First-principles data

tetragonal SnGe₃ (space group P-4m2), (210) face
functional: r²SCAN
E_surf: 1.0 J/m2

monoclinic MgIrO₄ (space group P2₁/c)
functional: r²SCAN
elongation of the crystal's equilibrium form: 1.5
ECS flatness: 1.02
percentage area of the main crystallographic form in the equilibrium habit: 55 %
weighted surface energy of the Wulff shape: 1.223 J/m2
formation energy at a particle size of 5 nm: -1.344 eV/atom
sphericity of the equilibrium crystal shape: 0.88

orthorhombic CaCuSi₃ (space group Cmmm)
functional: r²SCAN
atomic volume: 17 A^3/atom

chalcopyrite BeSnP₂, (211) face
functional: r2SCAN+rVV10
remark: may be polar
E_surf: 1.2 J/m2

orthorhombic Hf₃ZrN (space group Pmn2₁)
functional: r²SCAN
bulk modulus: 138 GPa

Er2CO (space group C2/c)
functional: RPBE
H adsorption energy (RPBE): -0.65 eV

orthorhombic HoSBr (space group Pmmn)
functional: optB86b-vdW
remark: 4f moments left out
total magnetic moment per atom: 0.0 μB per atom

trigonal Na₈Tl₇Ni₈GaF₄₈ (space group P312), (0001) face
functional: r²SCAN
remark: may be polar
E_surf: 0.5 J/m2

columbite-type MgNb₂O₆
functional: r2SCAN+rVV10
atomic volume: 11 A^3/atom
experiment: volume = 11.31 Å³/atom (diffraction)

orthorhombic PrLuSe₃ (space group Cmcm)
functional: r2SCAN+rVV10
bulk modulus: 72 GPa

Ba2Zr7O16 (space group R-3)
functional: HSE06
atomic volume: 13 A^3/atom

Sr5Bi3O (space group Pnma)
functional: r²SCAN
total magnetic moment per atom: 0.0 μB per atom

orthorhombic Ti₅Os (space group Cmmm)
functional: r²SCAN
total magnetic moment per atom: 0.0 μB per atom

Cs2NaGdBr6 (space group Fm-3m)
functional: r2SCAN+U ΔSCF, scaled to measurement
predicted lowest Ce³⁺ 4f → 5d excitation energy: 3.46 eV

cubic CrGa₄ (space group Im-3m), (110) face, non-spin-polarized
functional: r²SCAN
WF: 3.9 eV

orthorhombic Cu₂CdSiSe₃S (space group Pmn2₁), (230) face
functional: r2SCAN+rVV10
remark: perhaps lowered by a distortion
E_surf: 0.5 J/m2

BaPd2Bi2 (space group P21/m)
functional: r²SCAN
enthalpy of formation: -0.7 eV/atom

monoclinic Gd₇TmGa₈O₂₄ (space group Cm)
functional: r²SCAN
remark: 4f moments left out; the magnetic order is undecided
total magnetic moment per atom: 0.2 μB per atom

orthorhombic Pb₈Ti₇GeO₃₂ (space group Fmm2)
functional: HSE06
calculated band gap: 2.6 eV

Mg7CuZn16As16 (space group C2/m)
functional: B3LYP
atomic volume: 20 A^3/atom

triclinic Be₈Cd₈Sn₁₆SbP₃₁ (space group P1), (11-1) face
functional: r²SCAN
remark: may be polar
E_surf: 0.8 J/m2

monoclinic RbTmBr₄ (space group C2/c)
functional: r2SCAN+rVV10
atomic volume: 36 A^3/atom

HgCd4Se5 (space group R3m)
functional: HSE06+D3
enthalpy of formation: -0.6 eV/atom

Fe3Ge (space group Pm-3m)
functional: r²SCAN
bulk modulus: 167 GPa

tetragonal Zn₃BeS₄ (space group I-42m)
functional: HSE06
calculated lowest direct bandgap: 4.00 eV

HfZn2Al (space group P4/mmm), (100) surface
functional: r²SCAN
E_surf: 2.0 J/m2

tetragonal MgCdSn₂P₄ (space group I-4)
functional: r2SCAN+rVV10
theoretical density: 4.14 g/cc
energy above the convex hull of competing phases: -1 meV per atom
cohesive energy (E_coh): 3.32 eV/atom

rhombohedral Ga₃O₃(AsO₄) (space group R3m)
functional: r2SCANh
calculated lowest direct bandgap: 4.57 eV
calculated band gap including spin-orbit coupling: 4.47 eV
theoretical density: 5.22 g/cc
energy above the convex hull of competing phases: 16 meV per atom

cubic Dy₃In₅O₁₂ (space group Ia-3d)
functional: HSE06+D3
remark: 4f levels left out
calculated band gap: 3.5 eV

CoFe8Ga7Te8O48 (space group P312)
functional: HSE06
calculated band gap: 3.4 eV

cubic NdNi₄In (space group F-43m)
functional: r²SCAN
atomic volume: 15 A^3/atom

monoclinic Cu₁₆GaAl₁₅Se₁₆S₁₆ (space group C2)
functional: r2SCANh
total magnetic moment per atom: 0.0 μB per atom